Computed values

Calculations on Sn2SSe3 (P3m1) with HSE06@PBE yield a calculated bandgap of 1.10 eV. Calculations on Cu2ZnSnS4 (I-4) (+2% biaxial strain in the (001) plane) with PET-OMat-S (machine-learned potential) yield a volume per atom of 20.6 A^3/atom. Experiment gives unstrained Cu2ZnSnS4 (I-4) a volume of 20.02 Å³/atom (293 K, diffraction). With DFT (PBE), we obtain for Cu2NF (P-4m2) ((001)-plane biaxial strain: -2.4%) a volume per atom of 11.7 A^3/atom. With DFT (PBE), we obtain for SiGe (Cm) a volume per atom of 22.1 A^3/atom. With DFT (PBEsol), we obtain for a 2D sheet of HfSSe an average nearest-neighbor distance of 2.563 Å, a thickness between the outermost atoms of 3.241 Å, a length of lattice vector a of 3.650 Å, a cell length b of 18.93 Å and a mean distance d_avg of the 6 nearest atoms from the Hf site of 2.591 Å. Calculations on cubic perovskite strontium cobaltite ((001)-plane biaxial strain: +0.5%) with PET-OMat-S (machine-learned potential) yield an E_strain of 0.191 meV per atom and an average in-plane stress (tensile positive) of 0.554 GPa. With DFT (PBE), we obtain for ScGeSbTe4 (Cmme) a d_max from Sc to its first coordination shell of 2.980 Å. Calculations on SnSi3 (P3m1) (+3.6% uniaxial strain parallel to [1-100]) with GFN1-xTB (tight binding) (remark: without LO-TO splitting) yield a highest phonon wavenumber at q = 0 (without LO–TO splitting) of 443 cm^-1. With DFT (PBEsol), we obtain for CuRhCo6Ta4 (Cm) ((100)-plane biaxial strain: -1.6%) a magnetic moment per atom of 0.19 μ_B/atom. With DFT (PBEsol), we obtain for Ga2ScYN4 (R3m) a harmonic mean of the directional hole effective masses of 0.492 m_e. With PET-OMat-S+D3(BJ) (machine-learned potential), we obtain for MoSnS4 (P-6m2) a volume per atom of 19.6 A^3/atom. Calculations on TlCsCl2 (P-3m1) with DFT (PBE) (remark: without LO-TO splitting) yield a highest phonon wavenumber at q = 0 (without LO–TO splitting) of 140 cm^-1.